According to PBE, TiSi (titanium silicide) (space group No. 65) (+3% biaxial strain in the (001) plane) has a longest Ti bond length in the first coordination shell of 2.874 Å and an ε⊥ (normal to the (001) plane) of -2.397 %.
At the r2SCAN level, wurtzite SiC (started as wurtzite) shows a calculated energy gap of 2.66 eV. Experimentally, it has a band gap of 3.3 eV (2H, indirect).
According to SevenNet-l3i5 (machine-learned potential), Hf3AuZn2 intermetallic (space group No. 164) has a heat of formation of -0.28 eV atom⁻¹.
According to PET-OMat-S (machine-learned potential), α-Ge3N4 (remark: without LO-TO splitting) has a maximum zone-center phonon frequency (no LO-TO splitting) of 850 1/cm. Experiment gives Ge3N4 (Fd-3m) a highest zone-centre phonon of 854 cm⁻¹ (polycrystal, Raman).